Computed values

pyrochlore lanthanum hafnate by r2SCAN+rVV10 (remark: the highest polar mode's) → long-wavelength transverse optical (TO) phonon frequency 502 cm^-1
K2Zn(CN)4 in Fd-3m by vdW-DF-cx → E_f -0.1 eV per atom [expt.: formation enthalpy = -100 kJ/mol (298 K)]
C1b MnNiSb by BEEF-vdW → v_L 4.62 km s⁻¹, v_T 2.50 km s⁻¹, θ_D 319 K [expt.: Debye temperature = 312 K (bulk value, inelastic neutron scattering)]
rutile-type ruthenium dioxide by MACE-MPA-0 (a learned potential that was trained on PBE), at its own relaxed structure and not DFT's → E_f -0.9 eV per atom [expt.: formation enthalpy = -305 kJ/mol]
Cs2MgSe8Sn3 in No. 19 by r2SCAN0 → computed energy gap 3.3 eV [expt.: band gap = 1.92 eV (orthorhombic)]
M'-yttrium tantalate, at the r²SCAN equilibrium geometry by r2SCAN with independent particles and HSE06's gap, where absorption reaches 1 per μm (remark: by direct transitions alone, 0.42 eV above the indirect gap) → computed opt. band gap 6.13 eV [expt.: optical gap = 5.1 eV (at an unstated temperature, from absorption and luminescence, on a powder)]
Mg2Si (magnesium silicide) in No. 225 by revPBE → top Γ-point phonon frequency ν_max with the long-range dipole-dipole (LO-TO) correction 331 cm^-1, ω_LO(q → 0) 331 cm^-1 [expt.: zone-centre LO phonon = 350 cm⁻¹ (300 K, free-carrier Drude term subtracted, dispersive Fourier reflection spectroscopy)]
ThOS in P4/nmm by revTPSS → E_f -3.1 eV per atom
zinc-blende boron phosphide in No. 216 by r2SCANh → a-axis lattice constant 4.530 Å [expt.: a = 4.54 Å (cubic)]
C15 ScIr2 in Fd-3m by r²SCAN → E_f -0.8 eV per atom [expt.: formation enthalpy = -198.9 kJ/mol, or -0.6872 eV/atom (powder, direct synthesis calorimetry)]
B1 sodium iodide by PET-OMAD, harmonic, on a structure that the potential relaxed and DFT didn't (remark: without LO-TO splitting) → top zone-centre optical mode 114 cm^-1 [expt.: NaI (Fm-3m): highest zone-centre phonon = 115 cm⁻¹ (film, far-infrared transmission)]
1T-platinum disulfide in No. 164, cell and ions relaxed in r2SCAN+rVV10 by HSE06 with spin-orbit coupling → computed smallest direct gap 1.69 eV